Within PBEsol, Ba1 O6 Pb2 Ti1 (No. 216) is found to have a volume per atom of 13.7 Å3/atom.
AlB2-type zirconium diboride (-3% uniaxial strain along [1-100]) was studied in LDA, where its volume per atom equals 9.6 Å3/atom. In experiments on unstrained ZrB2 (P6/mmm), the volume is 10.18 Å³/atom (diffraction).
Within r²SCAN, GaB4As3PSb (P1) (-2% biaxial strain in the (100) plane) is found to have a harmonic mean of the directional hole effective masses of 0.230 m_0, a total energy per atom referenced to zero strain of 11.78 meV/atom and a mean in-plane stress σ$_∥$ (positive = tensile) of -6.163 GPa.
Ba2CaCu2Tl2O8 (I4/mmm) was studied in PBEsol, where its density of electronic states g(E) within roughly 0.4 eV on either side of the Fermi level equals 0.152 states/eV per atom.
Within LDA, Ag4 Pd2 Ti1 (No. 12) is found to have a density of electronic states g(E) within roughly 0.2 eV on either side of the Fermi level of 0.475 states/eV per atom.
Within HSEsol, Al2 Ca1 Hg2 Mg1 (No. 164) is found to have a density of electronic states g(E) within roughly 0.2 eV on either side of the Fermi level of 0.263 states/eV per atom.
As3 Na2 Pb4 Rb2 Sb1 (No. 8) (+1% biaxial strain in the (001) plane) was studied in r²SCAN (remark: doubtful), where its conduction-band effective mass equals 0.27 m_0.
Sr3GeH2 (Cmcm) (on the lattice of Sr3PbH2) was studied in HSE06, where its mean nearest-neighbour distance equals 2.622 Å and its mean Ge-site bond distance (CN = 8) equals 3.567 Å.
Within PBEsol, Ge1 Hf1 O6 Sc2 (No. 187) is found to have a density of electronic states g(E) within roughly 0.2 eV on either side of the Fermi level of 0.187 states/eV per atom.
Pt1 S4 Zr1 (No. 12) was studied in HSE06+D3, where its volume per atom equals 21.5 Å3/atom.
ordered ZnS$_{0.25}$Se$_{0.75}$ (No. 25) was studied in PBEsol, where its bulk elastic modulus equals 68 GPa.
FeB (iron monoboride) (No. 62) (spins up-down-up-down) was studied in r²SCAN, where its computed band gap equals 0.00 eV. In the lab, FeB (Pnma) shows a band gap of 0 eV (a metal, no gap).
Within PBEsol, Ag2 Li2 S4 Ti1 (No. 121) is found to have a volume per atom of 20.2 Å3/atom.
Within PBEsol, Y3Cu3AlIn2 (Amm2) (Amm2 order with 33% unlike pairs) is found to have a density of electronic states g(E) within roughly 0.4 eV on either side of the Fermi level of 0.532 states/eV per atom and an E − E(Amm2 order, 67% unlike pairs) of 2.915 meV/atom.
Mo3S2Te4 (P3m1) (at 3 GPa) was studied in vdW-DF-cx, where its volume per atom equals 22.0 Å3/atom.
BeCd3SeTe3 (Amm2) was studied in PBEsol, where its conduction-band effective mass equals 0.09 m_0.
Al2 In3 P1 Sb4 (No. 5) (-1.5% biaxial strain in the (001) plane) was studied in WC, where its harmonic mean of the directional hole effective masses equals 0.101 m_0.
Al1 Ga1 O8 Ta2 (No. 8) was studied in r²SCAN (remark: doubtful), where its harmonic mean of the directional hole effective masses equals 2.903 m_0.
Rh3Co (Pm-3m) was studied in PBEsol, where its magnetic moment equals 0.68 Bohr magnetons per atom.
Within GAM, Fe1 Lu1 Si1 (No. 129) is found to have a density of electronic states g(E) within roughly 0.2 eV on either side of the Fermi level of 0.915 states/eV per atom.
Within PBEsol, As1 Ca2 Ni3 (No. 166) (+3.6% shear strain between [0001] and [11-20]) is found to have a computed band gap of 0.00 eV.
C$_2$H$_6$Zn (No. 14) (at 1 GPa) was studied in r²SCAN+D3(BJ), where its volume per atom equals 8.5 Å3/atom. In the lab, C2H6Zn (P21/c) at ambient pressure shows a volume of 10.61 Å³/atom (150 K, diffraction).
Within MACE-MPA-0 (machine-learned potential), KYbBr3 (Pm-3m) is found to have a formation energy per atom of -2.09 eV per atom.
Within optPBE-vdW, As1 Bi1 Ga2 (No. 122) is found to have a computed band gap of 0.00 eV.